Simulation summary

Experiment gives SbSeI (Pnma) a highest zone-centre phonon of 207 cm⁻¹ (film, Raman). According to rVV10, SbSeI (Pnma, no. 62) (remark: without LO-TO splitting) has a highest-frequency Γ mode without LO–TO splitting of 195 cm⁻¹.
As measured, HgSe (F-43m) has a highest zone-centre phonon of 133 cm⁻¹ (90 K, Raman scattering). At the PET-OMAD, harmonic, on a structure that the potential relaxed and DFT didn't level, zincblende HgSe (F-43m, no. 216) (remark: without LO-TO splitting) shows a highest-frequency Γ mode without LO–TO splitting of 125 cm⁻¹.
At the r2SCAN-L level, Be (P63/mmc) (remark: without LO-TO splitting) shows a highest-frequency Γ mode without LO–TO splitting of 709 cm⁻¹.
Measurements on MgTiO3 (R-3) find a highest zone-centre phonon of 714 cm⁻¹ (powder, 293 K, Raman spectroscopy). At the vdW-DF3-opt2 level, geikielite (MgTiO3) (remark: without LO-TO splitting) shows a highest-frequency Γ mode without LO–TO splitting of 700 cm⁻¹.
Measurements on TiS3 (P21/m) find a highest zone-centre phonon of 556 cm⁻¹ (monoclinic, 300 K, Raman spectroscopy). According to rev-vdW-DF2, TiS3 (P21/m, no. 11) (remark: without LO-TO splitting) has a highest-frequency Γ mode without LO–TO splitting of 532 cm⁻¹.
As measured, CuSbS2 (orthorhombic chalcostibite, Pnma) has a highest zone-centre phonon of 332 cm⁻¹ (film, Raman spectroscopy). According to PBE+D3, chalcostibite CuSbS2 (Pnma) (remark: without LO-TO splitting) has a highest-frequency Γ mode without LO–TO splitting of 347 cm⁻¹.
In experiments on YVO4 (I41/amd), the highest zone-centre phonon is 891 cm⁻¹ (powder, FT-Raman). At the DFT-PBE level, wakefieldite (YVO4) (remark: without LO-TO splitting) shows a highest-frequency Γ mode without LO–TO splitting of 877 cm⁻¹.
Experiment gives ZnSe (F-43m) a highest zone-centre phonon of 207 cm⁻¹ (zincblende, Raman scattering). According to rVV10, sphalerite ZnSe (remark: without LO-TO splitting) has a highest-frequency Γ mode without LO–TO splitting of 193 cm⁻¹.